[DFT-r2SCAN] TiFe in Pm-3m: formation energy = -0.23 eV/atom; vs lab value: formation enthalpy -45 kJ/mol (298 K, solution calorimetry in liquid Al)
[DFT-r2SCAN] Mg3Mn2Te5 in Imm2: formation energy = -0.87 eV/atom
[DFT-r2SCAN] Nd6Dy9H4O15F11 in Cm: formation energy = -3.70 eV/atom
[r2SCAN+rVV10] Zn9P2Se6 in Imm2: formation energy = -0.61 eV/atom
[r2SCAN+rVV10] MgZnGa2Al2Te2Se6 in P1: formation energy = -0.84 eV/atom
[DFT-r2SCAN] Co2Pt3 in R-3m: formation energy = -0.09 eV/atom
[DFT-HSE06] LaInN2 in Pnma: formation energy = -0.63 eV/atom
[DFT-r2SCAN] CsBa7Zr8O24 in Pm-3m: formation energy = -3.47 eV/atom
[DFT-r2SCAN] CuHf3N3Se2 in R-3m: formation energy = -1.56 eV/atom
[HSE06+D3] CuCl2 in Cmc21: formation energy = -0.67 eV/atom; vs lab value: CuCl2 (C2/m): formation enthalpy -218 kJ/mol (298 K)
[DFT-r2SCAN] Sr3P2 in Ia-3: formation energy = -1.25 eV/atom; vs lab value: Sr3P2 (phase not stated): formation enthalpy -152 kcal/mol (298 K)
[DFT-PBEsol] IrSi2 in C2/m: formation energy = -0.59 eV/atom
[DFT-r2SCAN] Pd6B in R-3: formation energy = -0.18 eV/atom
[r2SCAN+rVV10] RbBeP in P4/nmm: formation energy = -0.45 eV/atom
[r2SCAN+rVV10] LiZnGaSi3S3 in Pmc21: formation energy = -0.72 eV/atom
[r2SCAN+rVV10] LT-TiPtGe: formation energy = -0.96 eV/atom